First-principles data

PW91 predicts that a (110)-oriented surface of Au-Sn compound AuSn3 (P4/mmm) (8.4 Å thick film) has a near-Fermi-level density of states (DOS, window half-width ≈ 0.2 eV) of 0.689 states/eV per atom.

DFT-PBEsol predicts that HfZrN2 (C2/m) has a lattice parameter a of 10.60 Å, a b lattice parameter of 3.197 Å, a unit-cell parameter c of 5.547 Å, a crystallographic density Dx of 10.69 g/cc, an average nearest-neighbor distance of 2.245 Å and an angle β between the conventional lattice vectors a and c of 100.1 °.

MACE-MPA-0 (machine-learned potential) predicts that a (010)-oriented surface of silver thallium telluride (AgTlTe) (Pnma) (9.9 Å thick film) has a surface energy γ of 0.18 J/m².

HSEsol predicts that neutral antisite indium on the antimony sublattice (site 1 of 2) in a sheet of InSb2ScTe6 (supercell of 20 atoms) (remark: doubtful) has an electron affinity (EA) of 4.64 eV.

DFT-PBE gives a phosphorus atom occupying a nitrogen lattice site in zirconium nitride (P63/mmc) (with 12.5% phosphorus) (remark: doubtful: the k-mesh, or the interpolation on it, may be too coarse) a near-Fermi-level density of states (DOS, window half-width ≈ 0.4 eV) of 0.382 states/eV per atom.

r2SCAN+rVV10 gives Th3Rh3Al2Ga (Amm2) (remark: doubtful: it includes the strain energy of another functional's geometry) a formation energy referenced to the P-62m phases of ThRhAl and ThRhGa of -3.115 meV per atom.

DFT-PBEsol gives a (010)-oriented surface of hafnium titanium nitride (HfTi3N4) (C2/m) (6.1 Å thick film) a surface energy γ of 3.03 J/m².

DFT-PBE predicts that a (110)-oriented surface of stishovite (silica) (P42/mnm) (15.0 Å thick film) has a surface energy γ of 1.07 J/m². In the lab, SiO2 (phase not stated) shows a mean surface energy of 0.287 J/m² (surface free energy in vacuo).

PBE+D3(BJ) predicts that indium gallium selenide (InGa3Se4) (P21/m) (remark: without LO-TO splitting) has an ω_max(Γ) of 290 cm-1.

DFT (r2SCAN) gives hafnium zirconium titanium nitride (Hf2ZrTiN4) (P2/m) a near-Fermi-level density of states (DOS, window half-width ≈ 0.4 eV) of 0.364 states/eV per atom.

r2SCAN+D3(BJ) predicts that a sheet of GaSe (P-6m2) (4 layers) has a calculated minimum vertical band gap of 1.603 eV. Measurements on bulk GaSe (2H epsilon layered hexagonal, P-6m2) find a smallest direct gap of 2.02 eV (300 K, optical absorption).

DFT-PBE predicts that FeMoPSb (Pm) has a lattice parameter a of 6.062 Å, a b lattice parameter of 3.313 Å, a unit-cell parameter c of 6.267 Å and an angle β between the conventional lattice vectors a and c of 90.14 °.

DFT-PBEsol gives CuAu-ordered AlAs2Ga (P-4m2) a V/N of 23.2 Å³/atom.

DFT (LDA) gives GeMg2N4Si (P21) a lattice parameter a of 5.355 Å, a b lattice parameter of 5.037 Å and a unit-cell parameter c of 6.498 Å.

SevenNet-0 (machine-learned potential) gives the ilmenite-type cobalt titanate(0001) surface (18.4 Å thick film) a surface energy γ of 0.61 J/m².

DFT-PBEsol gives a (100)-oriented surface of Nb-Mo compound NbMo (Cmmm) (8.0 Å thick film) a work function of 3.84 eV.

DFT-PBE predicts that the (001) surface of rock-salt SnSb (Fm-3m) (9.3 Å film) has an average nearest-neighbor distance of 3.027 Å, a slab thickness between the outermost nuclei of 6.135 Å and a shortest interatomic distance of 2.987 Å.

PBE+D3(BJ) predicts that As substituting for Se (site 2 of 2) in In4TeSe2S (P3m1) (12.5% As) (remark: doubtful: the moment doesn't fit the electron count, so bands are partly filled on this k-mesh) has a calculated HOMO-LUMO energy gap ΔEHL of 0.000 eV.

DFT-PBEsol predicts that LuAP (R32) has an effective mass of electrons of 0.41 m₀.

AM05 predicts that hexagonal ReB2 (P63/mmc) (remark: doubtful: it includes the strain energy of another functional's geometry) has an enthalpy of formation of -0.46 eV atom⁻¹.

DFT (r2SCAN) predicts that a phosphorus atom occupying an oxygen lattice site (next to 1 Hf and 2 Ti) in Hf3N4O6Ti3 (Amm2) (on 1 of 18 sublattice sites) has a net magnetic moment of the simulation cell (spin only) of 1 μB and a maximum local spin moment of 0.291 μB.

DFT-PBEsol gives L12 Au3Pt a V/N of 16.4 Å³/atom.

PET-OMAD-S (machine-learned potential) gives a (100)-oriented surface of strontium copper antimonide (SrCu2Sb2) (P4/nmm) (6.8 Å thick film) a surface energy γ of 0.61 J/m².

DFT (r2SCAN) predicts that the marcasite-type nickel diarsenide(001) surface (5.4 Å thick film) has a near-Fermi-level density of states (DOS, window half-width ≈ 0.2 eV) of 0.528 states/eV per atom.

rev-vdW-DF2 predicts that a sheet of GeSe2 (P-3m1) (2 layers) has a work function of 5.76 eV.

DFT-PBE predicts that a carbon atom occupying a nitrogen lattice site (next to 3 Al and 3 Sc) in yttrium scandium aluminum nitride (YScAlN3) (P3m1) (on 1 of 12 sublattice sites) has a lattice parameter a of 3.234 Å, a unit-cell parameter c of 7.737 Å, a mean distance between the dopant and its 6 nearest neighbours of 2.248 Å and a ΔV/V (per-atom volumes) of 1.114 %.

RPBE gives MnIr3Si4 (R3) a near-Fermi-level density of states (DOS, window half-width ≈ 0.4 eV) of 0.436 states/eV per atom, a near-EF spin polarization of -43.19 % and a maximum local spin moment of 1.720 μB.

LAK predicts that the (11-20) surface of RbYS2 (R-3m) (4.1 Å film) has an ionization potential (IP) of 5.51 eV.

DFT-PBEsol gives a (11-20)-oriented surface of Sc-In-Ga compound Sc4InGa (P-6m2) (9.9 Å thick film) a work function of 3.28 eV.

DFT (r2SCAN) predicts that a phosphorus atom occupying a tellurium lattice site (site 1 of 4) in Cd5STe4 (Cm) (on 1 of 12 sublattice sites) has a ΔE_sub of 1.68 eV.

HSEsol predicts that As2In3Sb (Cmc21) (remark: doubtful: it includes the strain energy of another functional's geometry) has a formation energy referenced to the P63mc phases of InSb and InAs of 8.498 meV per atom.

DFT (r2SCAN) gives an arsenic atom occupying a phosphorus lattice site (8-fold site) in alpha-tungsten diphosphide (on 1 of 24 sublattice sites) a lattice parameter a of 8.513 Å, a b lattice parameter of 3.197 Å, a unit-cell parameter c of 7.485 Å, a mean distance between the dopant and its 8 nearest neighbours of 2.678 Å and a ΔV/V (per-atom volumes) of 0.644 %.